DFT results

Compound, Symmetry, Case, Method, Remark, Volume [Å³/atom], experiment
LaMn12B6, "R-3m, no. 166", -, DFT (PBE), -, 10.6, -
Sr2TiPbO6, "P4/mmm, no. 123", -, RPBE, -, 14.5, -
Ba2SrZr3O9, P-3m1, -, DFT (PBE), -, 15.0, -
B6P5As, Cm, -, DFT (PBEsol), -, 11.9, -
Sr2RuO2S2, "Imm2, no. 44", under biaxial strain of +1% in the (001) plane, r2SCAN meta-GGA, -, 18.5, -
TaAg3, "Pm-3m, no. 221", -, DFT (PBE), -, 18.1, -
Au5Sn, R32, -, DFT (PBEsol), -, 17.9, volume 17.88 Å³/atom (diffraction)
PtPb4, "P4/nbm, no. 125", under biaxial strain of -1.5% in the (100) plane, DFT (PBE), -, 27.8, unstrained PtPb4 (P4/nbm): volume 26.55 Å³/atom (diffraction)
BaCaCd2O4, "P4/mmm, no. 123", -, MACE-MPA-0 (machine-learned potential), -, 16.5, -
CrFePt2, "P4/mmm, no. 123", -, PET-OMat-S (machine-learned potential), -, 13.3, -
theta-Al2Cu, I4/mcm, -, EAM (force field), -, 14.7, volume 14.96 Å³/atom (diffraction)
TaWAl10, "P312, no. 149", -2.4% [11-20] uniaxial strain, DFT (PBE), -, 15.7, -
CsSrBr3, "Pnma, no. 62", -0.75% [010] uniaxial strain, PET-OMAD-S (machine-learned potential), -, 39.3, -
BeTiCTe, "I212121, no. 24", -, PET-MAD-S 1.6 (machine-learned potential), doubtful: it relaxed to a cell whose proportions differ from the given one's by over 8%, 17.6, -
GeSiO4, Cmmm, -, DFT (PBE), -, 8.9, -
alpha-CsPbI3, "Pm-3m, no. 221", -, DFT (PBE), -, 52.6, "CsPbI3 (Pnma): volume 44.51 Å³/atom (295 K, diffraction)"